trigonal Te, under an applied pressure of 1.5 GPa by PBE+D4 => wavenumber of the lowest-lying optical phonon at the Brillouin zone centre (negative if imaginary) 82.23 1/cm
WMo3 (space group P2/m), +4.5% uniaxial strain along [100], other dimensions held by SCAN => D(E) averaged from about 0.2 eV below to about 0.2 eV above EF 0.520 states/eV per atom, average Fermi velocity 7.505 10⁵ m/s
ordered Mo₂Se₀.₇₅Te₀.₂₅ (space group P3m1, no. 156) by r2SCAN+D3(BJ) => ρ 9.115 g/cc, ⟨dNN⟩ 2.562 angstrom, cell parameter a 3.148 angstrom, c-axis lattice parameter 24.03 angstrom, average distance from the Mo site to its 6 nearest neighbors 2.677 angstrom
ordered Pd₂Ge₀.₅Si₀.₅ (space group C2/m, no. 12) by PBEsol => d_min(Pd–first shell) 2.426 angstrom, distance from palladium to the furthest atom in its first coordination sphere 3.098 angstrom
Nb3VS8 (space group Pmm2) by PBEsol (remark: doubtful: it includes the strain energy of another functional's geometry) => enthalpy of formation -1.10 eV per atom
VPt₂S₆ (space group C2/m, no. 12), constrained to the VPt₂Se₆ lattice by r2SCAN+rVV10 => magnetic moment 0.14 μB/atom
TiZr₂TaSi₄ (space group Pmm2, no. 25) by PBE => cell parameter a 3.755 angstrom, b 7.602 angstrom, c-axis lattice parameter 4.673 angstrom, ρ 6.519 g/cc, ⟨dNN⟩ 2.638 angstrom
Ga4Sb3P (space group P-43m), -0.5% biaxial strain in the (001) plane by r2SCAN => calculated Eg (direct) 0.546 eV
SiGe (space group Pmma), +1.2% biaxial strain in the (100) plane by MACE-MPA-0 (machine-learned potential) => strain-induced change in total energy 3.092 meV/atom, half-trace of the in-plane stress tensor (compression negative) 1.868 GPa
CuO (space group P4₂/mmc, no. 131) by LDA => atomic volume 10.4 Å³ per atom; vs experimental value: CuO (C2/c): volume 10.11 Å³/atom (diffraction)
AlCl₃ (space group C2/m, no. 12), -0.5% strain applied along the [010] axis by PBEsol+D3 => atomic volume 20.8 Å³ per atom; vs experimental value: unstrained AlCl3 (C2/m): volume 22.09 Å³/atom (diffraction)
Sn₂GeSe₃ (space group P3̄m1, no. 164) by PBE => atomic volume 26.0 Å³ per atom